First-principles data

Compound, Symmetry, System, Functional, Remark, ω_max(Γ) [cm^-1], measured
Cu4SSeTe2, P3m1, +3% biaxial strain in the (10-10) plane, PBEsol, without LO-TO splitting, 287, -
Ba3Sr3P3ICl2, No. 8, -, PET-OMat-S (machine-learned potential), without LO-TO splitting, 240, -
L12 Pt3Pb, No. 221, -, LDA, without LO-TO splitting, 162, -
InGeCrF6, No. 143, -, rVV10, without LO-TO splitting, 533, -
ZrSi4C2Ge3, No. 44, -, HSE06, without LO-TO splitting, 816, -
CdHg2Zn2Se5, I-4m2, "+2% biaxial strain in the (001) plane, other dimensions held", PBEsol, without LO-TO splitting, 199, -
Hf2MoAu, No. 123, -, HSE06, without LO-TO splitting, 206, -
Hf3GeSn2, No. 156, -, PBEsol, without LO-TO splitting, 222, -
HfAuAl, No. 216, -, PBEsol0, without LO-TO splitting, 274, -
Ta2NbPt, P4/mmm, -, PBEsol, without LO-TO splitting, 222, -
Au2CuZn, No. 123, -, MACE-MPA-0 (machine-learned potential), doubtful: it relaxed to a cell whose proportions differ from the given one's by over 8%; without LO-TO splitting, 154, -
ScAl2B6, P6/mmm, -, PET-OMat-S (machine-learned potential), without LO-TO splitting, 925, -
ZrNb5, Cmmm, at 7.5 GPa, MACE-MPA-0 (machine-learned potential), without LO-TO splitting, 217, -
GaAl3N3As, No. 156, -, N12, without LO-TO splitting, 722, -
CuAu-ordered CuInS2, No. 115, "(001) biaxial strain, ε = +1%", r2SCAN, without LO-TO splitting, 302, unstrained CuInS2 (I-42d): highest zone-centre phonon 328 cm⁻¹ (infrared spectroscopy)
Pb5SSe4, C2/m, -, r2SCAN, without LO-TO splitting, 179, -
ScPt2Ga, P63/mmc, -, PBEsol, without LO-TO splitting, 222, -
FeNi2Ag, No. 166, -, r2SCAN, without LO-TO splitting, 296, -
SrLaPd2, No. 123, -, PBEsol, without LO-TO splitting, 150, -
ordered Sc0.8In0.2N, No. 71, -, PET-OMAD-S (machine-learned potential), without LO-TO splitting, 625, -
Cd2Be2S3Se, No. 38, -, r2SCAN, without LO-TO splitting, 526, -
GaAlB3N5, No. 160, "+1.5% (0001) biaxial strain, out-of-plane dimension fixed", r2SCAN, without LO-TO splitting, 1222, -
Al2BAs3, No. 119, "(001) biaxial strain, ε = -0.75%", PBEsol, without LO-TO splitting, 585, -
Sc2CH2, No. 164, "(0001) biaxial strain, ε = +0.5%", r2SCAN, without LO-TO splitting, 1169, -
RbZnP, No. 187, -, MACE-MPA-0+D3(BJ) (machine-learned potential), without LO-TO splitting, 295, -
Sc2AlN3, No. 139, P = 1.5 GPa, GAM, without LO-TO splitting, 691, -
stannite-type Ag2ZnSnS4, -, "(001) biaxial strain, ε = +1.5%", WC, without LO-TO splitting, 324, -
LaPtCu2, No. 160, -, PBEsol, without LO-TO splitting, 230, -
Cd6S2SeTe3, No. 156, -, Stillinger-Weber (force field), without LO-TO splitting, 344, -
Mo4ZnC2P, No. 187, -, PBEsol, without LO-TO splitting, 609, -
NiAu, No. 129, P = 6 GPa, PET-OMat-S (machine-learned potential), without LO-TO splitting, 248, -
Pt2Mo-type MoNi2, Immm, -, r2SCAN, without LO-TO splitting, 258, -